Compound; Symmetry; Case; Theory; Remark; Result; expt.
griceite (LiF); -; (001) biaxial strain, ε_∥ = +1%, ε_⊥ = 0; HSE06@PBE; -; calculated smallest direct gap 10.84 eV; unstrained LiF (Fm-3m): band gap = 13.6 eV (direct)
FeSb; No. 194; AFM, alternating (101̄0) planes; PBEsol; -; calculated band gap 0.00 eV; -
AuTlTe2; I-4m2; -; r2SCAN+rVV10; -; "density of states within about 0.2 eV of the Fermi level 0.573 states/eV per atom; mean Fermi velocity 5.685 10⁵ m/s"; -
PbFCl-type BaFI; -; under uniaxial strain of -0.8% in the [100] direction; mBJ; -; electron effective mass 0.53 electron masses; -
CuI; -; atomically thin sheet; SCAN; -; electron affinity 2.45 eV; -
TaMoN; No. 156; keeping the HfMoN lattice; PW91; -; "density of states within about 0.2 eV of the Fermi level 0.670 states/eV per atom; mean Fermi velocity 5.054 10⁵ m/s"; -
Ni₅ReO₈; No. 8; -; r2SCAN; -; magnetic moment 0.07 μB per atom; -
MgZnO₂; No. 156; P3m1 atomic arrangement with 33% mixed pairs; PBE; -; formation energy -2.02 eV per atom; -
Al₄PAs₂Sb; No. 160; -; r2SCAN+D4; -; hole mass (harmonic mean over directions) 0.285 m_e; -
Ba2BiTaO6; Amm2; -; r2SCAN; -; calculated band gap 0.63 eV; Ba2BiTaO6 (R-3): band gap = 3.2 eV (film, 40 nm, optical absorption)
CsRb₂CrF₇; No. 127; -; r2SCAN; -; largest spin moment on one atom 1.960 μB; -
PbSnS₂; No. 8; biaxial ε_∥ = -4.5%, (010) plane; PBEsol; -; volume 23.4 Å³ per atom; -
Zr2Fe2AsI; R3m; +2.4% shear strain between [1-100] and [0001]; PBE; -; calculated smallest direct gap 0.542 eV; -
AgCrSnS₄; No. 10; -; PBEsol; doubtful; "density of states within about 0.2 eV of the Fermi level 0.112 states/eV per atom; spin polarisation near the Fermi level 49.35 %"; -
Sn₃Si; No. 160; -; r2SCAN; -; formation energy 0.12 eV per atom; -
B₂PN; No. 115; biaxial ε_∥ = -2.4%, (001) plane; PBE; -; volume 8.5 Å³ per atom; -
InAlP₂; No. 216; -; PBEsol; -; "density 3.708 g/cm³; mean distance to the nearest neighbour 2.419 Å; lattice constant a 11.34 Å"; -
Hf4CN2; I-4m2; -0.75% uniaxial strain along [110]; PBE; -; volume 13.7 Å³ per atom; -
zinc-blende GaN; F-43m; +2.25% uniaxial strain along [001], other dimensions held; PBE0@PBE; -; calculated band gap 3.18 eV; unstrained GaN (zincblende, F-43m): band gap = 3.3 eV (0 K, direct)
YLuAl₂O₆; No. 14; -; r2SCAN; -; volume 12.1 Å³ per atom; -
GeSi₂; No. 119; -; PBEsol; -; "lattice constant a 3.903 Å; lattice constant c 16.53 Å; density 3.397 g/cm³; mean distance to the nearest neighbour 2.382 Å; shortest distance from Si to its first shell of neighbours 2.366 Å; longest distance from Si to its first shell of neighbours 2.403 Å"; -
pyrite-type AuSb₂; -; -; PET-MAD-S 1.6 (machine-learned potential); -; lowest optical phonon at the zone centre (negative if imaginary) 39.83 cm⁻¹; -
In₃AlO₆; No. 146; (0001) biaxial strain, ε_∥ = -3.6%, ε_⊥ = 0; PBEsol; -; "energy relative to the unstrained cell 48.55 meV/atom; mean in-plane stress, positive in tension -20.30 GPa"; -
Li2TaNbS6; R3; -; TPSS; -; electron effective mass 0.55 electron masses; -